NiSc$_6$Te$_2$ [#189], uniaxially strained by -2.4% along [11$\bar{2}$0] / DFT-LDA / density of states within about 0.2 eV of the Fermi level: 1.141 states/eV per atom / energy relative to the unstrained cell: 1.316 meV/atom / uniaxial stress, positive in tension: -2.000 GPa
TiCa$_2$SiO$_6$ [#123] / rigid-ion Morse (force field) / volume: 10.5 Å³ per atom; vs measured: TiCa2SiO6 (Fm-3m): volume = 10.17 Å³/atom (diffraction)
Th$_3$Ge$_2$ [#127], -0.75% biaxial strain parallel to (001) / PET-OMat-S (machine-learned potential) / volume: 26.5 Å³ per atom; vs measured: unstrained Th3Ge2 (P4/mbm): volume = 26.51 Å³/atom (diffraction)
Ge3Si5C4 [P3m1] / DFT (PBE) / volume: 14.6 Å³ per atom
BiInCu$_4$ [#187], under 8 GPa / DFT (PBE) / density of states within about 0.2 eV of the Fermi level: 0.320 states/eV per atom
InB$_3$N$_4$ [#187] / DFT-LDA / volume: 11.5 Å³ per atom
PbSnBr$_4$ [#10], sheared by +5.4% between the [010] and [001] axes / DFT-LDA / electron effective mass: 0.37 electron masses
SnSiGeO$_6$ [#1], (001) biaxial strain, ε$_∥$ = -4.5%, ε$_⊥$ = 0 / r2SCAN+rVV10 / calculated band gap: 3.68 eV
Al$_2$LuYO$_6$ [#164] / HSE06@PBE / calculated band gap: 5.43 eV
rock-salt InAs, +0.8% biaxial strain parallel to (111) / r2SCAN meta-GGA / lattice constant a: 5.703 Å / density: 6.796 g/cm³ / mean distance to the nearest neighbour: 2.851 Å / shortest distance from In to its first shell of neighbours: 2.851 Å / longest distance from In to its first shell of neighbours: 2.851 Å / strain normal to the (111) plane: -0.765 %; vs measured: unstrained InAs (sphalerite, F-43m): density = 5.66 g/cm³
Ti$_3$ZnLa$_2$O$_{10}$ [#119], +0.8% biaxial strain parallel to (110) / DFT (PBE) / calculated smallest direct gap: 2.283 eV
FeNiB [Ima2], at 16 GPa / DFT (PBEsol) / density of states within about 0.2 eV of the Fermi level: 0.767 states/eV per atom / spin polarisation near the Fermi level: -31.26 % / largest spin moment on one atom: 1.633 μB